HfSi6C7 in No. 160 by GFN1-xTB (tight binding) → volume 12.0 Å³/atom
LiAlTi2O6 in Pmm2, at 6 GPa by rigid-ion Morse (force field) (remark: doubtful: it relaxed to a cell whose proportions differ from the given one's by over 8%) → volume 10.3 Å³/atom
Tl2CdGeTe4 in I-42m by PET-OMat-S (machine-learned potential) → volume 33.6 Å³/atom [measured: volume = 31.08 Å³/atom (175 K, diffraction)]
β-Ge3N4 in P63/m, -1% biaxial strain in the (0001) plane by PBE → volume 12.7 Å³/atom
SnPbSSe in No. 160 by optB88-vdW → volume 28.5 Å³/atom
Pd3Au3Ge2 in R-3m, at 4 GPa by PBE → volume 16.4 Å³/atom
In5PAs2Sb2 in No. 160 by LDA → volume 29.7 Å³/atom
double perovskite TiLa2MgO6 by LDA → volume 11.8 Å³/atom [measured: volume = 12.10 Å³/atom (diffraction)]
InS (indium(II) sulfide) in No. 225, under an applied pressure of 1 GPa by PBEsol → volume 21.4 Å³/atom [measured: InS (Pnnm) at ambient pressure: volume = 23.29 Å³/atom (diffraction)]
ordered Si0.5Ge0.5O2 in No. 109, -1% axial strain in the [001] direction by r2SCAN → volume 8.5 Å³/atom
scandium indium gallium nitride ScInGaN3 in No. 44 by PET-OMat-S (machine-learned potential) → volume 11.5 Å³/atom
sodium silver chloride Na3Ag2Cl5 in No. 12 by PBE → volume 22.6 Å³/atom
FeCuSeTe in No. 25 by rev-vdW-DF2 → volume 21.0 Å³/atom
ordered Ga0.875In0.125N in No. 65 by PBE → volume 10.2 Å³/atom
Ba2SrTi3O9 in Pmm2, -1% uniaxial strain along [100] by PBE → volume 13.1 Å³/atom
InGaSe2 in R3m, -1% biaxial strain in the (0001) plane by PET-MAD-S 1.6+D3(BJ) (machine-learned potential) → volume 26.4 Å³/atom
hexagonal cadmium(II) selenide by revPBE → volume 30.8 Å³/atom [measured: volume = 28.05 Å³/atom (diffraction)]
ordered GaP0.875As0.125 in No. 146 by PBEsol → volume 18.6 Å³/atom
SnGePb12 in R3m by PBEsol → volume 39.3 Å³/atom
magnesium cobalt oxide Mg2Co3O5 in No. 44 by MACE-MPA-0 (machine-learned potential) → volume 12.2 Å³/atom
B1 aluminium nitride, under an applied pressure of 3 GPa by PBE → volume 8.4 Å³/atom [measured: AlN (P63mc) at ambient pressure: volume = 10.43 Å³/atom (diffraction)]
yttrium aluminum nitride Y3AlN4 in No. 166 by r2SCAN → volume 13.1 Å³/atom
lead tin titanium oxide Pb2SnTiO6 in No. 99 by SevenNet-l3i5 (machine-learned potential) → volume 14.7 Å³/atom
sodium lithium gallium telluride NaLiGa2Te4 in No. 121 by PBEsol → volume 31.5 Å³/atom
tin zirconium nitride SnZrN2 in No. 46 by PBEsol → volume 16.9 Å³/atom
ZnLa2P2Te in P-6m2, -0.75% biaxial strain in the (0001) plane by PET-MAD-S 1.6 (machine-learned potential) → volume 33.4 Å³/atom
strontium ruthenium arsenide SrRu2As2 in No. 139, -3% axial strain in the [100] direction by LDA → volume 18.6 Å³/atom
MgGeZnO3 in No. 156 by PBEsol → volume 13.1 Å³/atom
zinc-blende gallium bismide by PBEsol+D3(BJ) → volume 30.5 Å³/atom
tantalum bismuth vanadium oxide TaBiV2O10 in No. 6, under an applied pressure of 4 GPa by PET-OMat-S (machine-learned potential) → volume 13.8 Å³/atom
chromium molybdenum oxide CrMoO6 in No. 123 by PBEsol → volume 12.6 Å³/atom
ThCr2Si2-type Ir2YSi2, under an applied pressure of 6 GPa by SevenNet-0 (machine-learned potential) → volume 16.1 Å³/atom [measured: Ir2YSi2 (P4/nmm) at ambient pressure: volume = 16.12 Å³/atom (293 K, diffraction)]